{"compound": "Eu2W3O12 (europium(III) tungstate)", "space_group": "C2/c", "method": "revPBE+D3", "remark": "D3 may have made this false", "formation energy [eV/atom]": -2.35}
{"compound": "chalcopyrite cadmium tin phosphide", "space_group": "I-42d", "method": "r2SCAN+D3", "formation energy [eV/atom]": -0.17, "experimental value": "formation enthalpy = -89.8 kJ/mol"}
{"compound": "NaB3O5 (sodium triborate)", "space_group": "P2_1/c", "method": "r2SCAN meta-GGA", "formation energy [eV/atom]": -2.55, "experimental value": "formation enthalpy = -2299.1 kJ/mol (monoclinic, 298 K)"}
{"compound": "Co1 Ge3 La1", "space_group": "I4mm", "method": "AM05", "formation energy [eV/atom]": -0.68}
{"compound": "tetragonal bismuth oxychloride", "space_group": "P4/nmm", "method": "r2SCAN+rVV10, corrected for spin-orbit coupling", "formation energy [eV/atom]": -1.34, "experimental value": "formation enthalpy = -87.3 kcal/mol (298 K)"}
{"compound": "AlI3", "space_group": "P21/c", "method": "DFT (PBE)", "formation energy [eV/atom]": -0.68, "experimental value": "formation enthalpy = -72.8 kcal/mol (298 K)"}
{"compound": "B3 Cd4 Lu1 O10", "space_group": "Cm", "method": "BLYP", "formation energy [eV/atom]": -2.10}
{"compound": "KF", "space_group": "Fm-3m", "method": "PET-OMat (a learned potential that was trained on PBE), at its own relaxed structure and not DFT's", "formation energy [eV/atom]": -2.71, "experimental value": "formation enthalpy = -567 kJ/mol (298.15 K, National Bureau of Standards evaluated thermochemical data)"}
{"compound": "AlB2-type terbium diboride", "method": "DFT (PBE)", "formation energy [eV/atom]": -0.53}
{"compound": "Magnéli phase V5O9", "method": "HSE06+D3", "formation energy [eV/atom]": -2.60, "experimental value": "formation enthalpy = -3393 kJ/mol (powder, 298.15 K, combustion calorimetry)"}
{"compound": "Gd1 Rh2", "space_group": "Fd-3m", "method": "DFT (PBE)", "formation energy [eV/atom]": -0.71, "experimental value": "formation enthalpy = -196 kJ/mol (give or take 0.017, by direct synthesis calorimetry)"}
{"compound": "GdC2 (gadolinium dicarbide)", "space_group": "I4/mmm", "method": "PBE+D3", "formation energy [eV/atom]": -0.21, "experimental value": "formation enthalpy = -25 kcal/mol (298 K)"}